Computed values

compound & symmetry & system & experiment & functional & remark & calculated minimum direct band gap [eV] \\
\hline
ordered BaSe$_{0.5}$Te$_{0.5}$ & Pmmn & (100) surface plane, 11.9 Å thick & - & hybrid DFT (HSE06) & - & 2.159 \\
indium(II) iodide & Pnna & (001) surface plane, 16.6 Å thick & - & hybrid DFT (HSE06) & - & 2.910 \\
cubic magnesium peroxide & - & (110) surface plane, 5.1 Å thick & MgO2 (Pa-3): optical gap 4.41 eV (nanostructure, UV-Vis absorption) & HISS & - & 4.693 \\
NiO2 & P63mc & sheet, 2 layers & - & r2SCAN+D3(BJ) & - & 1.804 \\
hafnium disulphide & R-3m & isolated sheet, 3-layer stack & - & HSE12 & - & 3.214 \\
CaCl2-type platinum(IV) oxide & - & - & - & DFT (LDA) & - & 0.781 \\
LiScPdSn & F-43m & (110) surface plane, 9.1 Å thick & - & HISS+SOC & doubtful: the gap is so narrow that the bands may be crossed or inverted & 0.130 \\
potassium hexafluorobromate & R-3m & (11-20) surface plane, 11.5 Å thick & - & HISS+SOC & - & 5.439 \\